Simulation summary

marcasite FeTe2 (space group Pnnm) by BLYP → ΔH_f -0.04 eV/atom; vs expt.: formation enthalpy -17.2 kcal/mol (298 K)
TmNi2B2C (space group I4/mmm) by r2SCANh → ΔH_f -0.57 eV/atom
rock-salt ZrC (space group Fm-3m) by rev-vdW-DF2 → longitudinal sound velocity 8.26 km/s, shear wave velocity 5.02 km/s, characteristic Debye temperature Θ 703 K; vs expt.: longitudinal speed of sound 8.24 km/s (298 K), Debye temperature 690 K (NaCl type, from elastic constants)
rock-salt hafnium nitride by BEEF-vdW → a 4.550 Å; vs expt.: a = 4.52 Å (experimental value quoted from Structure Reports)
powellite (calcium molybdate) by DFT (LDA) → V/N 12.2 Å³/atom; vs expt.: volume 12.99 Å³/atom (298 K, diffraction)
CsSc(SeO₃)₂ (space group Pnma) by DFT-PBEsol → ΔH_f -1.81 eV/atom
sulvanite copper niobium sulfide by r2SCANh → computed VBM–CBM gap 2.50 eV
spinel tin nitride by PET-MAD, Reuss's bound at 300 K, on a structure that the potential relaxed and DFT didn't → incompressibility 179 GPa; vs expt.: bulk modulus 149 GPa (γ, spinel, equation of state)
lanthanum calcium oxyborate (space group Cm) by PBE+D3 → a 8.141 Å, unit-cell edge length b 16.069 Å, lattice parameter c 3.624 Å, β 101.35 deg; vs expt.: a = 8.166, b = 16.076, c = 3.631 Å (295 K, powder XRD, on the paper's own axes)
potassium hydroxide (space group P2₁/c) by revPBE+D3 → V/N 13.9 Å³/atom; vs expt.: volume 14.04 Å³/atom (diffraction)
B1 yttrium nitride, structure relaxed at the r²SCAN level by DD-r2SCANH with spin-orbit coupling → computed VBM–CBM gap 1.15 eV; vs expt.: band gap 1.5 eV
bismuth silicon oxide (space group I23) by r2SCAN, corrected for spin-orbit coupling → ΔH_f -1.31 eV/atom
HoAu3 (space group Pmmn) by DFT-PBE → V/N 20.0 Å³/atom; vs expt.: volume 19.13 Å³/atom (diffraction)
gillespite (BaFeSi₄O₁₀) by DFT-PBE → rigidity modulus μ of the isotropic aggregate 27.1 GPa, orientation-averaged Young's modulus 73.3 GPa, Poisson's ratio (polycrystalline average) 0.351, elastic constant C11 161 GPa, elastic constant C12 79.1 GPa, elastic constant C13 52.9 GPa
thorium(IV) nitride (space group R3̄m) by vdW-DF-cx → ΔH_f -1.75 eV/atom; vs expt.: formation enthalpy -309 kcal/mol (298 K)
delafossite silver indium oxide by DFT-r2SCAN → ΔH_f -1.24 eV/atom